Calculated properties

Q: What does DFT-PBEsol give for the Ag-Ni-Bi compound Ag4Ni4Bi [I4/mmm]?
A: The aggregate shear-wave velocity V_S is 1.881 km/s and the Debye temperature Θ_D from the average sound velocity is 256.4 K.

Task: estimate the r2SCAN+rVV10 result for AlB2 (aluminium diboride) [P6/mmm].
Answer: average volume per atom 8.4 Å³ per atom

Q: What does MS1 give for Sc5GaN6 [C2/m] (+3% biaxial strain in the (001) plane, other dimensions held)?
A: The hole effective mass m_h* harmonically averaged over directions is 0.427 m_0.

Task: estimate the r2SCAN+D3(BJ) result for CuFO2 [C222_1] ((001) in-plane biaxial strain of -2%).
Answer: lattice parameter a 5.579 Å, length of lattice vector b 6.158 Å, c-axis length 4.670 Å, mass density 4.743 g/cc, mean distance to the closest neighbouring atom 1.596 Å and shortest bond length from F to its first coordination sphere 1.895 Å

Task: estimate the DFT (r2SCAN) result for cubic double perovskite Ba2O6TaYb.
Answer: average volume per atom 14.7 Å³ per atom
Measurements on Ba2O6TaYb (Fm-3m) find a volume of 14.77 Å³/atom (diffraction).

Q: What does DFT (LDA) give for the Ta-Pt compound TaPt5 [C2/m]?
A: The enthalpy of formation is -0.56 eV atom⁻¹.

Q: What does optB88-vdW give for the Y-Ir-Ag-In compound Y3Ir2AgIn3 [P-62m] (at p = 8 GPa)?
A: The average volume per atom is 20.4 Å³ per atom.

Q: What does HISS+SOC give for C4H9Cl2F3O3PSeSb [P2_1/c] (cell parameters taken from C4H9Cl2F3O3PSSb)?
A: The calculated direct band gap is 4.960 eV and the hole effective mass m_h* harmonically averaged over directions is 3.054 m_0.

Q: What does hybrid DFT (HSE06) give for the gadolinium cobalt germanide GdCoGe3 [I4mm]?
A: The calculated band gap E_g is 0.00 eV.

Task: estimate the HSE12s result for Ga2Al4P3Sb3 [P-4m2] (-1.2% biaxial strain in the (001) plane) (remark: doubtful).
Answer: effective mass of electrons 0.27 m_0

Q: What does DFT (r2SCAN) give for B4C4CaSr [P4/mcc]?
A: The hole effective mass m_h* harmonically averaged over directions is 0.555 m_0 and the energy relative to the I422 ordering is -1.377 meV/atom.

Task: estimate the hybrid DFT (HSE06) result for the gold indium antimonide Au3InSb2 [Cmcm].
Answer: average DOS within approximately ±0.4 eV of the Fermi level 0.313 states/eV per atom

Q: What does DFT (LDA) give for the calcium hafnium lead oxide CaHfPb2O6 [F-43m] (remark: doubtful)?
A: The hole effective mass m_h* harmonically averaged over directions is 1.464 m_0.

Task: estimate the SCAN result for the sodium silver gold selenide Na2AgAuSe2 [P-6m2] (remark: doubtful: it includes the strain energy of another functional's geometry).
Answer: enthalpy of formation -0.66 eV atom⁻¹

Q: What does DFT (r2SCAN) give for cubic perovskite TlNiF3 [Pm-3m] (remark: not the ground state)?
A: The mass density is 7.780 g/cc, the mean distance to the closest neighbouring atom is 2.213 Å, the lattice parameter a is 4.088 Å and the mean distance d_avg of the 6 nearest atoms from the Ni site is 2.044 Å.
When it is measured, a = 4.11 Å (cubic perovskite, metastable high-pressure phase).

Q: What does hybrid DFT (HSE06) give for the Ti-Nb-Ga compound TiNb3Ga4 [Pmm2] (under biaxial strain of +3% in the (001) plane, other dimensions fixed)?
A: The calculated band gap E_g is 0.00 eV.